{"formula": "AlW3C2", "sg": "P6_3/mmc", "xc": "PET-OMat-S (machine-learned potential)", "wavenumber of the lowest-lying optical phonon at the Brillouin zone centre (negative if imaginary) [cm⁻¹]": 38.24}
{"formula": "rutile titanium(IV) oxide", "case": "(001) in-plane biaxial strain of +2.25%, no out-of-plane cell relaxation", "xc": "WC", "wavenumber of the lowest-lying optical phonon at the Brillouin zone centre (negative if imaginary) [cm⁻¹]": -124.1}
{"formula": "ScNbSi2", "sg": "Pmn21", "case": "+2.4% biaxial strain in the (010) plane, other dimensions held", "xc": "PET-MAD-S 1.6 (machine-learned potential)", "wavenumber of the lowest-lying optical phonon at the Brillouin zone centre (negative if imaginary) [cm⁻¹]": 129.7}
{"formula": "ZnCdMg6S8", "sg": "Cmmm", "xc": "DFT (LDA)", "wavenumber of the lowest-lying optical phonon at the Brillouin zone centre (negative if imaginary) [cm⁻¹]": 64.15}
{"formula": "germanium carbide", "sg": "P6_3/mmc", "case": "under 1 GPa", "xc": "GFN1-xTB (tight binding)", "wavenumber of the lowest-lying optical phonon at the Brillouin zone centre (negative if imaginary) [cm⁻¹]": 25.38}
{"formula": "rubidium triiodide", "sg": "I4/mmm", "xc": "DFT-PBEsol", "wavenumber of the lowest-lying optical phonon at the Brillouin zone centre (negative if imaginary) [cm⁻¹]": -40.59}
{"formula": "Sn6Cu5Co", "sg": "P-3m1", "xc": "PET-OMat-S (machine-learned potential)", "wavenumber of the lowest-lying optical phonon at the Brillouin zone centre (negative if imaginary) [cm⁻¹]": 46.38}
{"formula": "MgPb2TeO6", "sg": "Fm-3m", "case": "+0.5% biaxial strain in the (001) plane", "xc": "DFT-PBE", "wavenumber of the lowest-lying optical phonon at the Brillouin zone centre (negative if imaginary) [cm⁻¹]": -115.0}
{"formula": "B1 sodium hydride", "case": "(001) in-plane biaxial strain of +2%, no out-of-plane cell relaxation", "xc": "PET-OMat-S (machine-learned potential)", "wavenumber of the lowest-lying optical phonon at the Brillouin zone centre (negative if imaginary) [cm⁻¹]": 423.0}
{"formula": "berlinite-type gallium(III) phosphate", "case": "under 16 GPa", "xc": "DFT (LDA)", "wavenumber of the lowest-lying optical phonon at the Brillouin zone centre (negative if imaginary) [cm⁻¹]": 52.15, "average ε_∞": 3.210, "directionally averaged long-wavelength refractive index": 1.792, "birefringence n_∥ − n_⊥ relative to the optic axis": 0.017, "experimental value": "GaPO4 (P3121) at ambient pressure: electronic permittivity 2.57 (optical); GaPO4 (quartz type, P3121) at ambient pressure: refractive index 1.603 (at 589 nm)"}
{"formula": "Ga6PAs5", "sg": "P3m1", "xc": "MACE-MPA-0 (machine-learned potential)", "wavenumber of the lowest-lying optical phonon at the Brillouin zone centre (negative if imaginary) [cm⁻¹]": 37.16}
{"formula": "TiSnPb2O6", "sg": "P4mm", "xc": "MACE-MPA-0 (machine-learned potential)", "wavenumber of the lowest-lying optical phonon at the Brillouin zone centre (negative if imaginary) [cm⁻¹]": 24.95}
{"formula": "2H-WSe2", "sg": "P63/mmc", "xc": "vdW-DF-C09", "wavenumber of the lowest-lying optical phonon at the Brillouin zone centre (negative if imaginary) [cm⁻¹]": 29.01}
{"formula": "omega-phase titanium", "case": "(10-10) plane strained biaxially by +1%", "xc": "DFT-r2SCAN", "wavenumber of the lowest-lying optical phonon at the Brillouin zone centre (negative if imaginary) [cm⁻¹]": 147.8}
{"formula": "Ga5BP6", "sg": "P3m1", "xc": "PET-OMat-S (machine-learned potential)", "wavenumber of the lowest-lying optical phonon at the Brillouin zone centre (negative if imaginary) [cm⁻¹]": 52.51}
{"formula": "NbHfGe2", "sg": "R-3m", "xc": "PET-OMat-S (machine-learned potential)", "wavenumber of the lowest-lying optical phonon at the Brillouin zone centre (negative if imaginary) [cm⁻¹]": 116.0}